Computed values

[PET-MAD-S 1.6 (machine-learned potential)] HfZn2O4 [Pbam]: average volume per atom = 11.7 Å³/atom
[r2SCAN] ordered Mg0.8Zn0.2S0.6Se0.4 [R3m], +0.5% (0001) biaxial strain: average volume per atom = 23.6 Å³/atom
[HSE06] Zn2STe [P3m1]: average volume per atom = 24.3 Å³/atom
[PBEsol] AlNiHf4 [I422]: average volume per atom = 18.4 Å³/atom
[PET-MAD-S 1.6 (machine-learned potential)] Ba2RuN2 [I4/mmm]: average volume per atom = 22.4 Å³/atom
[r2SCAN] Ba2Ga2TaNbO10 [P-1]: average volume per atom = 14.3 Å³/atom
[HSE03] Fe2SrS4 [I4/m]: average volume per atom = 23.8 Å³/atom
[LDA] NbTa2Sb [P42/mmc]: average volume per atom = 17.7 Å³/atom
[r2SCAN] AuCdGaTe3 [P1]: average volume per atom = 31.9 Å³/atom
[PBEsol] ordered AlAs0.5Sb0.5 [R3m], -0.5% [11-20] uniaxial strain: average volume per atom = 26.0 Å³/atom
[PBEsol] SnLuO2 [C2/m]: average volume per atom = 16.4 Å³/atom
[HSE06+D3(BJ)] Sr2SnI6 [C2/m], +1.5% biaxial strain in the (001) plane: average volume per atom = 42.6 Å³/atom
[PBEsol] GaAlIn4N6 [Pm]: average volume per atom = 13.8 Å³/atom
[r2SCAN] LiNbO2 [P63/mmc], +1% biaxial strain in the (10-10) plane: average volume per atom = 9.7 Å³/atom; vs experiment: unstrained LiNbO2 (P63/mmc): volume = 9.66 Å³/atom (diffraction)
[PBEsol] SrZnO2 (strontium zinc oxide) [R-3m]: average volume per atom = 18.4 Å³/atom; vs experiment: SrZnO2 (Pnma): volume = 13.90 Å³/atom (diffraction)
[rVV10] CaC2 (calcium carbide) [P42/mnm]: average volume per atom = 17.2 Å³/atom; vs experiment: CaC2 (P-1): volume = 16.32 Å³/atom (diffraction)